Calculated properties

We ran PBE+D3(BJ)+SOC on RbGaCuN2 (space group P-4m2, no. 115) (+3% uniaxial strain parallel to [001]) and found that its DOS near E_F (about ±0.2 eV) is 0.802 states/eV per atom.
We ran optB88-vdW on TaMoS3Se (space group P3m1, no. 156) and found that its DOS near E_F (about ±0.2 eV) is 0.441 states/eV per atom.
We ran GGA-PBEsol on PbSiGe2 (space group P3m1, no. 156) (same cell size and shape as SnSiGe2) and found that its DOS near E_F (about ±0.2 eV) is 0.194 states/eV per atom and its Fermi velocity averaged over the Fermi surface is 4.182 10⁵ m/s.
When Sr2RuSnO6 (space group P4/mmm, no. 123) is calculated with SCAN, the DOS near E_F (about ±0.2 eV) is 0.390 states/eV per atom.
When romarchite (SnO) (-1.5% (001) biaxial strain) is calculated with PBE+D3(BJ), the DOS near E_F (about ±0.2 eV) is 0.059 states/eV per atom, the elastic strain energy is 4.537 meV/atom and the mean in-plane stress σ_∥ (positive = tensile) is -2.554 GPa.
When cubic ReO3 (space group Pm-3m, no. 221) (15 GPa) is calculated with optB88-vdW (remark: doubtful), the DOS near E_F (about ±0.2 eV) is 0.206 states/eV per atom.
We ran GGA-PBEsol on ZrCd3 (space group I4/mmm, no. 139) (same cell size and shape as ZrAl3) and found that its DOS near E_F (about ±0.2 eV) is 0.646 states/eV per atom.
When MnFe2Co (space group Pmmm, no. 47) is calculated with r²SCAN, the DOS near E_F (about ±0.2 eV) is 0.596 states/eV per atom, the Fermi velocity averaged over the Fermi surface is 3.861 10⁵ m/s, the spin polarisation of the electronic states near the Fermi level is -50.27 % and the max. atomic spin moment m_s is 3.328 μB.
When HfTa2Nb2N5 (space group I4mm, no. 107) (+1.5% (001) biaxial strain) is calculated with GGA-PBEsol (remark: doubtful), the DOS near E_F (about ±0.2 eV) is 0.390 states/eV per atom and the elastic strain energy is 11.56 meV/atom.
When Ru2PtAgAl4 (space group R-3m) is calculated with GGA-PBE, the DOS near E_F (about ±0.2 eV) is 0.594 states/eV per atom.
When LaCu2Sn2 (space group P4/nmm) (+4.5% uniaxial strain along [001]) is calculated with GGA-PBE (remark: doubtful: the k-mesh, or the interpolation on it, may be too coarse), the DOS near E_F (about ±0.2 eV) is 0.396 states/eV per atom.
When ordered Hf0.75Ti0.25N (space group Pm-3m, no. 221) (+1% (111) biaxial strain) is calculated with r²SCAN, the DOS near E_F (about ±0.2 eV) is 0.368 states/eV per atom, the elastic strain energy is 3.109 meV/atom and the mean in-plane stress σ_∥ (positive = tensile) is 4.835 GPa.
When In2GaSb3 (space group P3m1) is calculated with r²SCAN, the DOS near E_F (about ±0.2 eV) is 0.028 states/eV per atom.
When W3Ta3PtAg (space group Pmmm, no. 47) (-1.5% (001) biaxial strain) is calculated with vdW-DF, the DOS near E_F (about ±0.2 eV) is 0.839 states/eV per atom.
We ran GGA-PBEsol on Mn2Au (space group I4/mmm, no. 139) (remark: not the ground state) and found that its DOS near E_F (about ±0.2 eV) is 0.718 states/eV per atom, its Fermi velocity averaged over the Fermi surface is 3.859 10⁵ m/s, its spin polarisation of the electronic states near the Fermi level is 1.92 % and its max. atomic spin moment m_s is 3.228 μB. In the lab, it shows an ordered moment of 4 μB (for Mn, roughly, by neutron diffraction, on a powder).
When InBSb2 (space group P-4m2, no. 115) (+1% (100) biaxial strain) is calculated with PBE+D4, the DOS near E_F (about ±0.2 eV) is 0.135 states/eV per atom, the elastic strain energy is 1.833 meV/atom and the mean in-plane stress σ_∥ (positive = tensile) is 1.020 GPa.